First-principles data

HSE06 gives a neutral Se interstitial (Se$_{i}$) in Cd$_3$Zn$_3$S$_4$Se$_2$ (P1, no. 1) (supercell size: 36 atoms) a theoretical largest energy gap near the Fermi level of 1.962 eV and a theoretical HOMO-LUMO gap of 1.962 eV.

HSE06+D3(BJ) predicts that gallium(II) sulfide (R$\bar{3}$m, no. 166) has a theoretical largest energy gap near the Fermi level of 2.444 eV and a theoretical HOMO-LUMO gap of 2.444 eV. In the lab, GaS (3-layer polytype, R-3m) shows a band gap of 2.55 eV (film, room-temperature photoluminescence).

HSE06 gives Zn-site Pb (PbZn) in ilmenite-type zinc metagermanate (R$\bar{3}$, no. 148) (substitution level 1/8) a theoretical largest energy gap near the Fermi level of 2.637 eV and a theoretical HOMO-LUMO gap of 2.637 eV.

HSE06 predicts that InSnI$_3$ (Cmcm, no. 63) has a theoretical largest energy gap near the Fermi level of 2.145 eV and a theoretical HOMO-LUMO gap of 2.145 eV.

revM06 predicts that Br-site Cl (ClBr) in Rb$_2$TeBr$_4$I$_2$ (I4/m, no. 87) (substitution level 1/20) has a theoretical largest energy gap near the Fermi level of 4.192 eV and a theoretical HOMO-LUMO gap of 4.192 eV.

r2SCAN+rVV10 gives Mg-site Ti (TiMg) in chalcopyrite magnesium silicon phosphide (substitution level 1/8) (remark: doubtful) a theoretical largest energy gap near the Fermi level of 0.855 eV. In experiments on undoped MgSiP2 (chalcopyrite, I-42d), the band gap is 2.34 eV (UV-vis-NIR transmittance).

HSE06 gives ordered In$_{0.25}$Ga$_{0.75}$As$_{0.5}$Sb$_{0.5}$ (C2, no. 5) a theoretical largest energy gap near the Fermi level of 0.682 eV and a theoretical HOMO-LUMO gap of 0.682 eV.

mTASK predicts that orthorhombic lanthanum indate has a theoretical largest energy gap near the Fermi level of 4.424 eV and a theoretical HOMO-LUMO gap of 4.424 eV.

HSE06 gives a neutral missing Mg atom (VMg) (site 1 of 2) in Mg$_3$Pb$_4$Se$_7$ (C2/m, no. 12) (supercell size: 42 atoms) a theoretical largest energy gap near the Fermi level of 1.205 eV and a theoretical HOMO-LUMO gap of 0.000 eV.

HSE06 predicts that P-site Sb (Sb$_{P}$) in CsVP$_2$S$_7$ (C2, no. 5) (substitution level 1/6) has a theoretical largest energy gap near the Fermi level of 1.319 eV, a theoretical HOMO-LUMO gap of 1.319 eV, a total magnetic moment per cell of 4 μB and a highest spin moment of any atom of 1.847 μB.

DD-PBE0 predicts that titanite-type CaGe$_2$O$_5$ (C2/c, no. 15) has a theoretical largest energy gap near the Fermi level of 5.717 eV and a theoretical HOMO-LUMO gap of 5.717 eV.

HSE06 predicts that Li$_4$BaAs$_2$ (R$\bar{3}$m, no. 166) has a theoretical largest energy gap near the Fermi level of 1.234 eV and a theoretical HOMO-LUMO gap of 1.234 eV.